3C-silver by PBEsol -> cell volume per atom 16.6 Å³/atom [experimental value: volume 17.06 Å³/atom (diffraction)]
chalcopyrite silver aluminum sulfide by PBEsol (remark: without LO-TO splitting) -> top zone-centre optical mode 435 cm^-1
K₄Cl₃F (Pm3̄m, No. 221) by PBE (remark: doubtful) -> directional harmonic mean hole mass ⟨1/mh*⟩⁻¹ 5.927 mₑ
oldhamite (calcium sulfide) by PW91 -> computed Eg^dir 3.114 eV [experimental value: smallest direct gap 5.3 eV]
cubic strontium fluoride, -1.6% biaxial strain in the (001) plane by PBEsol -> lowest ω_opt(Γ) (< 0 if imaginary) 227.0 cm^-1, κl,avg (300 K) 10.82 W/m-K, phonon thermal conductivity κph in the plane normal to c at 300 K 10.90 W/m-K, lattice contribution to the c-axis thermal conductivity at 300 K 10.68 W/m-K, average lattice thermal conductivity of the isotopically pure crystal at 300 K 10.84 W/m-K [experimental value: unstrained SrF2 (Fm-3m): thermal conductivity 8.07 W/(m K) (single crystal, 300 K), thermal conductivity 8 W/(m K) (295 K), thermal conductivity 10.5 W/(m K) (260 K)]
MgCNi₃ (Pm3̄m, No. 221), -3.6% biaxial strain in the (001) plane by r2SCAN+rVV10 -> ρλ figure of merit for c-axis transport 10.33 10⁻¹⁶ Ω m²
hafnium dichloride (Fm3̄m, No. 225) by PBEsol -> density of states N(E) averaged over approximately EF ± 0.2 eV 1.260 states/eV per atom, mean Fermi velocity ⟨vF⟩ 2.069 10⁵ m/s, direction-averaged Drude plasma frequency 3.059 eV, mean ρ0 × λ over crystal directions 12.35 10⁻¹⁶ Ω m²
magnesite (magnesium carbonate) (R3̄c, No. 167), +1.6% biaxial strain in the (10-10) plane by LDA -> cell volume per atom 9.3 Å³/atom [experimental value: unstrained MgCO3 (R-3c): volume 9.31 Å³/atom (diffraction)]
palladium(II) selenide (P4₂/mmc, No. 131) by PBE -> cell volume per atom 22.7 Å³/atom [experimental value: PdSe (P42/mbc): volume 19.50 Å³/atom (153 K, diffraction)]
rock-salt zinc oxide by PET-OMAD-S (machine-learned potential) -> bulk modulus B0 172 GPa [experimental value: bulk modulus 202.5 GPa (powder, 300 K, high-pressure X-ray diffraction)]
boron nitride (F4̄3m, No. 216), at 4 GPa by PBEsol -> ν (Hill average) 0.128, polycrystalline longitudinal sound velocity 16.17 km/s, aggregate shear-wave velocity VS 10.56 km/s, Debye temperature from elastic constants 1916 K [experimental value: BN (cubic, F-43m) at ambient pressure: Poisson's ratio 0.15, longitudinal speed of sound 16365 m/s (polycrystal, sintered single-phase compact); BN (cubic, zinc blende, F-43m) at ambient pressure: Debye temperature 1730 K; BN (zinc blende, F-43m) at ambient pressure: transverse speed of sound 11.2 km/s (orientational average, inelastic X-ray scattering)]
rhombohedral barium titanate (R3m, No. 160), +0.5% biaxial strain in the (0001) plane by rigid-ion Morse (force field) (remark: doubtful) -> cell volume per atom 12.9 Å³/atom [experimental value: unstrained BaTiO3 (R3m): volume 12.83 Å³/atom (diffraction)]